calcite-type GaBO3
functional: PET-OMat-S (machine-learned potential)
bulk modulus: 177 GPa

1T-NbS2 (P-3m1)
functional: DFT (LDA)
density of states within about 0.2 eV of the Fermi level: 0.629 states/eV per atom
mean Fermi velocity: 4.262 10⁵ m/s

B20 MnSi (P213), +3% biaxial strain in the (111) plane
functional: rSCAN
remark: doubtful
energy relative to the unstrained cell: 21.05 meV/atom
mean in-plane stress, positive in tension: 9.195 GPa

SnSSe (C2)
functional: revPBE+D3
calculated smallest direct gap: 0.679 eV

cesium lead chloride (Cs4PbCl6) (R-3c), under biaxial strain of -2.4% in the (11-20) plane
functional: DFT-PBE
strain normal to the (11-20) plane: 2.299 %

NbMoSSe3 (P3m1), under biaxial strain of +1% in the (0001) plane
functional: rev-vdW-DF2
strain normal to the (0001) plane: -0.425 %

lutetium tantalum oxide (LuTaO4) (Cmmm)
functional: DFT-PBEsol
remark: doubtful
mean electron mass: 0.87 electron masses

zirconium silver antimonide (Zr5AgSb3) (P63/mcm), uniaxial [11-20] strain of +0.8%
functional: DFT-PBE
volume: 21.7 Å³ per atom

V3Pb (P63/mmc), +1% biaxial strain in the (0001) plane
functional: PET-OMat-S (machine-learned potential)
energy relative to the unstrained cell: 1.843 meV/atom
mean in-plane stress, positive in tension: 1.788 GPa

GeSi2N4 (R3m), under uniaxial strain of +3% in the [0001] direction, other dimensions fixed
functional: DFT-PBE
mean distance to the nearest neighbour: 1.877 Å
shortest distance from Si to its first shell of neighbours: 1.813 Å
longest distance from Si to its first shell of neighbours: 1.952 Å

Pd-Sc-Hg compound Pd2ScHg (Fm-3m), at the lattice parameters of Pd2AuHg
functional: DFT-PBEsol
remark: doubtful
mean Fermi velocity: 6.004 10⁵ m/s

GeCrTe3, freestanding sheet, in-plane εxx = εyy = +3.2%
functional: DFT-PBEsol
electron affinity: 4.69 eV

cobalt telluride (CoTe2) (P63/mmc)
functional: rev-vdW-DF2
density of states within about 0.2 eV of the Fermi level: 0.721 states/eV per atom

CuAu-I-type NiMn
functional: r²SCAN+rVV10
net moment: 2.38 μB per atom

Ge3Si (P-6m2), uniaxial [0001] strain of +3%
functional: Tersoff (force field)
volume: 22.4 Å³ per atom

Ag5PBr2 (R-3m)
functional: MACE-MPA-0 (machine-learned potential)
bulk modulus: 38 GPa

PbTiO4 (Cmmm), -1.2% biaxial strain in the (001) plane
functional: DFT-PBEsol
calculated smallest direct gap: 1.018 eV

Mn-Co-Ni compound MnCo4Ni3 (P-4m2)
functional: PET-OMat-S (machine-learned potential)
energy of formation: 0.00 eV per atom

lead titanium manganese oxide (Pb2TiMnO6) (P4/mmm)
functional: DFT-PBE
net moment: 0.30 μB per atom

Mg3Se2S (Cmc21), under biaxial strain of +1% in the (010) plane
functional: HSE06@PBE
calculated smallest direct gap: 3.795 eV

indium sulfide (InS), freestanding sheet
functional: DFT (LDA)
mean in-plane Young's modulus of the sheet: 60.63 N/m

Pt-Cu-Sn compound PtCuSn2 (Pnnm), under biaxial strain of -3% in the (001) plane
functional: DFT-PBE
remark: doubtful
strain normal to the (001) plane: 3.430 %

Li5Cl4Br (Immm), under 2.5 GPa pressure
functional: PET-OMAD-S (machine-learned potential)
volume: 15.9 Å³ per atom

PbFe2HfO6 (R3)
functional: PBE+U
largest spin moment on one atom: 4.144 μB

hexagonal GeO2, uniaxial [11-20] strain of -0.75%
functional: hybrid DFT (HSE06)
calculated band gap: 5.09 eV
expt.: unstrained GeO2 (hexagonal, quartz type, P3121): band gap 6.6 eV

Ge5Sn (P2/m), under biaxial strain of +2.4% in the (001) plane
functional: DFT (r2SCAN)
calculated band gap: 0.00 eV

Mg4Se3Te (P3m1)
functional: SevenNet-0 (machine-learned potential)
lowest optical phonon at the zone centre (negative if imaginary): 36.73 cm⁻¹

cesium barium tin iodide (Cs2BaSnI6) (P4/m), under biaxial strain of -0.5% in the (001) plane
functional: HSE06@PBE
calculated band gap: 2.12 eV

galena (PbS), under uniaxial strain of +2.4% in the [001] direction, other dimensions fixed
functional: DFT-PBEsol
lowest optical phonon at the zone centre (negative if imaginary): -32.69 cm⁻¹

SiGe (P3m1)
functional: Tersoff (force field)
remark: without LO-TO splitting
top optical phonon: 502 cm⁻¹
expt.: Si0.5Ge0.5 (diamond-type random alloy, Fd-3m): highest zone-centre phonon 490 cm⁻¹ (film, 300 K, Raman scattering)

gallium aluminum nitride (GaAl3N4) (Pm), uniaxial [100] strain of -1%
functional: DFT-PBE
mean electron mass: 0.27 electron masses

Pt-Cu-Al compound Pt2CuAl (I-4m2)
functional: EAM (force field)
volume: 14.0 Å³ per atom